{"compound": "half-Heusler zirconium nickel tin", "space_group": "No. 216", "method": "PBEsol", "K0 [GPa]": 135}
{"compound": "In5RhCe", "space_group": "No. 123", "method": "AM05", "C33 [GPa]": 137, "C44 [GPa]": 49.2, "C66 [GPa]": 42.2, "expt.": "C33 141.4 GPa (tetragonal HoCoGa5 type, single crystal, 300 K, resonant ultrasound spectroscopy), C44 43.4 GPa (tetragonal HoCoGa5 type, single crystal, 300 K, resonant ultrasound spectroscopy), C66 41.8 GPa (tetragonal HoCoGa5 type, single crystal, 300 K, resonant ultrasound spectroscopy)"}
{"compound": "C14 Mn2Hf", "method": "RPBE", "enthalpy of formation [eV/atom]": -0.24, "expt.": "formation enthalpy -60.9 kJ/mol (powder, high-temperature direct synthesis calorimetry)"}
{"compound": "C15 YFe2", "space_group": "Fd-3m", "method": "revTPSS", "lattice parameter a [Å]": 7.187, "expt.": "a = 7.36 Å"}